DFT results

zinc blende InAs [F-43m, #216], (001) in-plane biaxial strain of -3% by revPBE+D3(BJ) → energy relative to the unstrained cell 11.82 meV/atom, mean in-plane stress, positive in tension -2.318 GPa
Ca2NCl [P-3m1] by GW (G0W0@PBE) → calculated smallest direct gap 3.374 eV
HfNiGe2Si2 [F222], at 3 GPa by DFT (PBE) → lattice constant a 4.968 Å, lattice constant b 8.109 Å, lattice constant c 9.130 Å, density 7.921 g/cm³, mean distance to the nearest neighbour 2.669 Å, shortest distance from Ge to its first shell of neighbours 2.681 Å
WMoCo6 [P-6m2], +3% uniaxial strain along [11-20], other dimensions held by DFT (PBE) → magnetic moment 0.23 μB/atom
tetragonal SrTiO3, (001) in-plane biaxial strain of -0.75% by DFT (PBEsol) → energy relative to the unstrained cell 1.525 meV/atom, mean in-plane stress, positive in tension -2.508 GPa
MgCu2Te2 [P-4m2, #115] by DFT (PBE) → volume 24.4 Å³/atom
Sn2CGe [P-4m2, #115] by PET-OMAD-S (machine-learned potential) → volume 21.6 Å³/atom
NbTaSTe3 [P3m1, #156] by DFT (LDA) → density of states within about 0.2 eV of the Fermi level 1.085 states/eV per atom
Na5FBr4 [I4/mmm], on the lattice of Ag5FBr4 by DFT (PBEsol) → mean distance to the nearest neighbour 2.537 Å, mean distance from the Na site to its first shell of neighbours 2.715 Å
Ag2FCl [R-3m] by PET-MAD-S 1.6 (machine-learned potential) → volume 17.6 Å³/atom
PbVO2S [P4/mmm, #123], pressurized to 3 GPa by DFT (PBE) → volume 14.6 Å³/atom
γ-Ge3N4 by CHGNet 0.3.0 (machine-learned potential) → volume 10.3 Å³/atom
ZrI4 [P-43m], -2% biaxial strain in the (001) plane by mBJ → calculated band gap 2.65 eV
TiTe2 [R3m] by rev-vdW-DF2 → mean Fermi velocity 2.473 10⁵ m/s
B2 CoAl [Pm-3m, #221] by EAM (force field) → bulk modulus 157 GPa [experimental value: bulk modulus = 162 GPa]
NaMgAs [P4/nmm, #129], uniaxial strain ∥ [001]: -0.75% by DFT (PBE) → calculated smallest direct gap 0.989 eV
InGaAlN3 [P3m1], -2.4% uniaxial strain along [0001] by GLLB-SC → calculated smallest direct gap 1.985 eV
WMoO6 [P4mm] by PBE0@PBE → calculated smallest direct gap 2.416 eV
CsPbI2Br perovskite [P4/mmm, #123] by DFT (PBE) (remark: doubtful: it includes the strain energy of another functional's geometry) → energy relative to the Pmmm structure -19.46 meV/atom
RuCoAl2 [P4/mmm, #123] by DFT (PBEsol) → volume 12.4 Å³/atom
SnGe3SSe3 [Pm, #6], uniaxial strain ∥ [001]: -1.5% by DFT (LDA) → calculated band gap 0.58 eV
BaMgF2Br2 [Cm, #8], in the BaMgF2Cl2 lattice by GLLB-SC → electron effective mass 0.77 m_e
ordered Hf0.25Zr0.75N [P4/mmm, #123] by SevenNet-l3i5 (machine-learned potential) → lowest optical phonon at the zone centre (negative if imaginary) 99.64 cm⁻¹
Sc4In3N7 [R-3m, #166], R-3m configuration, 14% heteroatomic pairs by PET-OMAD-S (machine-learned potential) → lowest optical phonon at the zone centre (negative if imaginary) 70.11 cm⁻¹